DFT results

We ran HSE06 on trigonal KGe2TaO7 (space group P-31c) and found that its calculated energy band gap is 5.9 eV.
We ran r2SCAN+rVV10 on tetragonal MgCdTe2 (space group I-42d) and found that its smallest principal value of the conduction-band effective mass tensor is 0.17 m_0, its maximum directional electron effective mass is 0.17 m_0, its vertical energy gap from the conduction band edge to the next band up is 0.89 eV, its minimum energy separation to the next conduction band for states near the CBM is 0.81 eV, its energy of the lowest opposite-spin conduction state above the conduction band minimum is 0.00 eV and its lowest hole effective mass in any crystal direction is 0.77 m_0.
We ran r2SCAN+rVV10 on In4SnBi2Te (space group I-42m) and found that its modulus of elasticity in shear is 17 GPa and its tensile modulus is 44 GPa.
When Heusler Ir2MnGa is calculated with r²SCAN, the magnetic moment is 0.0 μ_B/atom.
When weberite-type La3TaO7 is calculated with r2SCAN+rVV10, the electron density-of-states effective mass is 4.00 m_0, the valence-band DOS effective mass is 3.70 m_0, the minimum energy separation to the next conduction band for states near the CBM is 0.02 eV, the smallest principal value of the conduction-band effective mass tensor is 0.89 m_0, the maximum directional electron effective mass is 4.69 m_0 and the energy of the lowest opposite-spin conduction state above the conduction band minimum is 0.00 eV.
When orthorhombic WRh (space group Pmma) is calculated with r²SCAN, the average energy of a set of vacancies is 2.95 eV.
We ran r²SCAN on tetragonal vanadium pentoxide (space group P4/n) and found that its optical dielectric constant entering the Fröhlich polaron model is 5.37, its ε_static (polaron model input) is 31.5 and its ⟨ħω_LO⟩ is 82 meV.
We ran r²SCAN on tetragonal ErPt5Ga2 (112) (space group I4/mmm) and found that its surface energy is 1.6 J/m2.
When orthorhombic Fe5Al6 (001) (space group Immm) is calculated with r²SCAN, the surface energy is 1.9 J/m2.
We ran r2SCAN+U on bixbyite Ti2O3 (space group Ia-3) and found that its average volume per atom is 11 Å^3/atom. In the lab, Ti2O3 (R-3c) shows a volume of 10.44 Å³/atom (diffraction).
We ran r²SCAN on hexagonal Tl2OsO5 (space group P63/m) and found that its bulk modulus B0 is 27 GPa.
When tetragonal NbMo2O6 (110) (space group P42/mnm) (slab: large) is calculated with learned potential, on a structure that it relaxed and DFT didn't, the MLIP adsorption energy of H (MLIP-relaxed structure, no DFT relaxation) is -0.83 eV, the MLIP adsorption energy of S (MLIP-relaxed structure, no DFT relaxation) is -0.96 eV and the MLIP-predicted adsorption energy difference (H minus S) at the MLIP-optimized geometry without DFT reoptimization is 0.13 eV.